{"compound": "tetragonal CrBaSi2O6", "space_group": "I4/mmm, No. 139", "method": "r2SCAN+U", "site magnetic moment (max.) [μ_B]": 2.88, "magnetic polarization J [T]": 0.00, "ferromagnetic stabilization energy relative to the lowest competing magnetic order [meV per magnetic atom]": -187}
{"compound": "CaBeVN3", "space_group": "Cc", "method": "r2SCAN", "crystal density [g/cm3]": 3.07, "E_hull (compound itself excluded from the hull) [meV atom⁻¹]": 110, "cohesive energy [eV atom⁻¹]": 5.32}
{"compound": "Ba3MnO4", "space_group": "Fm-3m", "method": "r2SCAN", "volume [Å3/atom]": 19.0}
{"compound": "Fe3CrO6", "space_group": "Cm", "system": "transition: Curie", "method": "r2SCAN+U fit to orders", "θCW (fit to energies of magnetic configurations) [K]": -1160}
{"compound": "orthorhombic CdLaCsTe3", "space_group": "Cmcm, No. 63", "method": "r2SCAN+rVV10", "elastic shear modulus [GPa]": 12, "modulus of elasticity [GPa]": 29}
{"compound": "(SO2)(SOF2)", "space_group": "P1", "method": "r2SCAN+D4", "ΔHf [eV atom⁻¹]": -1.37}
{"compound": "LiNd2IrO6", "space_group": "P21/c", "method": "PBE", "volume [Å3/atom]": 12.3, "experiment": "volume = 12.01 Å³/atom (diffraction)"}
{"compound": "vacancy-ordered double perovskite Rb2ZrCl6", "space_group": "Fm-3m", "method": "G0W0 with the Bethe-Salpeter equation (from r2SCAN)", "calculated optical energy gap from BSE on top of G0W0 [eV]": 4.62, "G0W0-BSE energy of the first direct exciton [eV]": 4.62, "calculated exciton binding energy Eb accounted for in the optical band gap [eV]": 1.92}
{"compound": "monoclinic NpAsTe", "space_group": "P21/m, No. 11", "method": "r2SCAN", "volume [Å3/atom]": 26.7}
{"compound": "tetragonal SnIn5Ni2", "space_group": "P-4m2, No. 115", "method": "r2SCAN", "elastic shear modulus [GPa]": 25, "modulus of elasticity [GPa]": 66}
{"compound": "Sc7Ni6Sb7", "space_group": "R3", "method": "PBE", "volume [Å3/atom]": 19.8}
{"compound": "Gd2ThSi6", "space_group": "P6/mmm", "method": "r2SCAN", "net magnetization [μB/atom]": 0.00}